DFT results

Within LAK, Pb5S2SeTe2 (I4mm) (+2.4% biaxial strain in the (110) plane, other dimensions held) is found to have a calculated Eg^dir of 1.185 eV.

Within r2SCAN, InLu5N6 (C2/m) is found to have a calculated Eg^dir of 1.788 eV.

Within HSE06, RhSbSe4 (C2/m) is found to have a calculated Eg^dir of 0.552 eV.

When GaSe (P63mc) is measured, the band gap is 2.3 eV (film, 3 layers, 77 K, scanning tunnelling spectroscopy). δ-gallium selenide (P6₃mc) (strained +4.5% in shear between [1-100] and [11-20]) was studied in PBEsol+D3, where its calculated Eg^dir equals 0.854 eV.

Within r2SCAN50, trigonal Lu₆O₆SeS₂ (P-31m) is found to have a calculated Eg^dir of 6.394 eV.

C20H17N3O3 (P1) (at 4 GPa) was studied in DD-RSH-CAM, where its calculated Eg^dir equals 5.333 eV.

cubic sodium oxide (Fd-3m) (biaxial ε∥ = -1%, (111) plane) was studied in PBEsol, where its calculated Eg^dir equals 1.351 eV.

In experiments on unstrained Sr2SnO4 (Cmce), the optical gap is 4.6 eV (roughly, at an unstated temperature, by optical absorption). Within PBE0, Sr2SnO4 (P21/c) (+1.6% uniaxial strain along [010], other dimensions held) is found to have a calculated Eg^dir of 4.724 eV.

Within LDA, orthorhombic GaAlSe₃ (Cmc2₁) (-1% axial strain in the [001] direction) is found to have a calculated Eg^dir of 0.864 eV.

orthorhombic CaSn₂Se₃ (Immm) was studied in M06-HF, where its calculated Eg^dir equals 4.827 eV.

Within r2SCAN, trigonal In₅AlP₄As₂ (P3m1) is found to have a calculated Eg^dir of 0.753 eV.

orthorhombic ordered Hf₀.₂₅Zr₀.₅Ti₀.₂₅O₂ (C222) was studied in WC, where its calculated Eg^dir equals 3.038 eV.

Within M05-2X, orthorhombic ordered Mg₀.₅Zn₀.₅S (Pmc2₁) (-1.2% axial strain in the [010] direction) is found to have a calculated Eg^dir of 6.049 eV.

Experiment gives unstrained Ca3SiO (Imma) a band gap of 0.87 eV (powder, diffuse reflectance). orthorhombic Ca₃SiO (Imma) (+0.5% axial strain in the [010] direction) was studied in HSE06, where its calculated Eg^dir equals 0.594 eV, its strain energy equals 0.165 meV per atom and its longitudinal stress in uniaxial tension (+) or compression (−) equals 0.598 GPa.

Within HSE06, monoclinic Ca₂Si₃O₈ (C2/m) is found to have a calculated Eg^dir of 6.649 eV and a median photon energy hν for optical transitions of 14.90 eV.

tetragonal MgCu₂SnTe₄ (I-42m) was studied in PBEsol (remark: doubtful: the gap is so narrow that the bands may be crossed or inverted), where its calculated Eg^dir equals 0.081 eV.

C2H8Cl2N4O2Zn (P-1) was studied in DD-RSH-CAM, where its calculated Eg^dir equals 8.982 eV.

Within r2SCAN+D3(BJ), rhombohedral Sb₂Se₂Te (R3m) (strained +1.5% in shear between [11-20] and [1-100]) is found to have a calculated Eg^dir of 0.517 eV.

Within HSE06, Ba3SrNb2O9 (P-3m1) (+4.5% shear strain between [0001] and [11-20]) is found to have a calculated Eg^dir of 4.425 eV.

rhombohedral TlGaF₆ (R-3) (biaxial ε∥ = +1.5%, (0001) plane) was studied in HSE06, where its calculated Eg^dir equals 4.914 eV, its strain energy equals -0.107 meV per atom and its mean in-plane stress σ∥ (positive = tensile) equals 0.357 GPa.

In the lab, LaTaN2O (alloy, Imma) shows a band gap of 2.0 eV (optical measurement). Within HSE06, orthorhombic LaTaN₂O (Fmmm) is found to have a calculated Eg^dir of 1.659 eV.

Experimentally, unstrained Ba0.5Sr0.5Nb2O6 (alloy, P4bm) has a smallest direct gap of 4.4 eV (photoelectrolysis quantum efficiency). BaSrNb4O12 (P2/m) (+1.2% biaxial strain in the (100) plane) was studied in BEEF-vdW, where its calculated Eg^dir equals 3.127 eV.

Within HSE06, monoclinic Ag₂HgSiSeTe₃ (Cm) is found to have a calculated Eg^dir of 0.871 eV and a directionally averaged hole effective mass (harmonic mean) of 0.236 m_e.

Within HSE06+D3(BJ), C50H48N6Se2 (P-1) is found to have a calculated Eg^dir of 1.413 eV and a directionally averaged hole effective mass (harmonic mean) of 2.457 m_e.

Within HSE06@PBE, orthorhombic PbSnS₂ (Amm2) (in the PbSnSe₂ lattice) is found to have a calculated Eg^dir of 1.500 eV.

In the lab, YbNbO4 (C2/c) shows an optical gap of 4.9 eV (from a fit with excitons, not a Tauc plot, at room temperature, by diffuse reflectance, on a powder). Within r2SCAN, tetragonal ytterbium niobate (I4₁/amd) (remark: 4f levels left out) is found to have a calculated Eg^dir of 4.536 eV.

cubic LiLuNiSn (F-43m) was studied in PBEsol+SOC, where its calculated Eg^dir equals 0.909 eV.

Within r2SCAN+D3(BJ), rhombohedral As₂S₂Se (R3m) (biaxial ε∥ = +1%, (0001) plane) is found to have a calculated Eg^dir of 0.814 eV.

monoclinic silicon disulfide (C2) was studied in PBEsol, where its calculated Eg^dir equals 3.011 eV.

monoclinic K₂Cd₂STeSe (Cm) (biaxial ε∥ = +0.75%, (001) plane) was studied in PBE0, where its calculated Eg^dir equals 2.840 eV.

Within PBE0, Li7VO6 (R3) is found to have a calculated Eg^dir of 3.970 eV.

Within TASK, trigonal MgCd₃Zn₂S₆ (P3m1) is found to have a calculated Eg^dir of 3.010 eV.